How well do first-principles methods describe Tl2O3 (Ia-3)?

Cohesive energy: experiment: 3.12 eV per atom (heats of formation) | calculated: r2SCAN+rVV10 3.49 eV/atom; r2SCAN meta-GGA 3.32 eV/atom
Density: experiment: 10.2 g/cm³ (cubic, 298 K) | calculated: r2SCAN meta-GGA 10.18 g/cm³; r2SCAN+rVV10 10.29 g/cm³
Formation energy: experiment: -411 kJ/mol, or -0.852 eV/atom (formation enthalpy, cubic, 298 K); -390.6 kJ/mol, or -0.8097 eV/atom (formation enthalpy, 298 K) | calculated: DFT (PBEsol) -0.732 eV/atom; B3LYP -0.613 eV/atom; PBE0 -0.609 eV/atom; HSE06 hybrid DFT -0.585 eV/atom; HSE06+D3 -0.656 eV/atom; r2SCAN0 -0.71 eV/atom; revTPSS -0.683 eV/atom; optB86b-vdW -0.77 eV/atom; PBE+D3 -0.707 eV/atom; DFT (PBE) -0.639 eV/atom; r2SCAN+D3 -0.818 eV/atom; DFT-LDA -0.944 eV/atom; r2SCAN meta-GGA -0.783 eV/atom; HSEsol -0.671 eV/atom
Volume: experiment: 14.61 Å³/atom (diffraction); 14.65 Å³/atom (diffraction) | calculated: r2SCAN meta-GGA 14.91 Å³/atom; PBE0 14.63 Å³/atom; revPBE+D3 15.35 Å³/atom; DFT (PBEsol) 14.89 Å³/atom; DFT-LDA 14.42 Å³/atom; r2SCAN0 14.33 Å³/atom; RPBE 16.11 Å³/atom; DFT (PBE) 15.58 Å³/atom; HSE06 hybrid DFT 14.65 Å³/atom; MS2 14.94 Å³/atom; PBE+D3 15.27 Å³/atom; optB88-vdW 15.44 Å³/atom; HSE06+D3 14.32 Å³/atom; rev-vdW-DF2 15.29 Å³/atom
Band gap: experiment: 1.4 eV; 1.6 eV (optical gap) | calculated: revPBE 0.00 eV; DFT (PBEsol) 0.00 eV; G₀W₀@HSE06, on the HSE06 structure 0.50 eV; r2SCAN, corrected for spin-orbit coupling 0.00 eV; LAK, on the r2SCAN structure 0.00 eV; PBEsol with ACBN0's U's, on the HSE06 structure 1.04 eV; PBE0 0.91 eV; RPBE 0.00 eV; HSEsol 0.33 eV; DFT (PBE) 0.00 eV; r2SCAN meta-GGA 0.00 eV; DFT-LDA 0.00 eV; r2SCAN0 1.23 eV; HISS, on the r2SCAN structure 0.92 eV
Bulk modulus: experiment: 156 GPa (cubic bixbyite-type, 300 K, high-pressure angle-dispersive powder XRD); 147 GPa (powder, equation of state) | calculated: r2SCAN+rVV10 135 GPa; r2SCAN meta-GGA 129 GPa
Lattice constant a: experiment: 10.591 Å (cubic); 10.59 Å (D5_3 (bixbyite type), diffraction); 10.543 Å (avicennite, diffraction); 10.52 Å (avicennite, bixbyite type) | calculated: PBE0 10.54 Å; DFT-LDA 10.49 Å; vdW-DF3-opt2 10.68 Å; r2SCANh 10.54 Å; B3LYP 10.69 Å; DFT (PBEsol) 10.6 Å; vdW-DF-cx 10.63 Å; BLYP 10.92 Å; MS2 10.61 Å; HSE06 hybrid DFT 10.54 Å; r2SCAN meta-GGA 10.61 Å; RPBE 10.88 Å; DFT (PBE) 10.76 Å; revTPSS 10.66 Å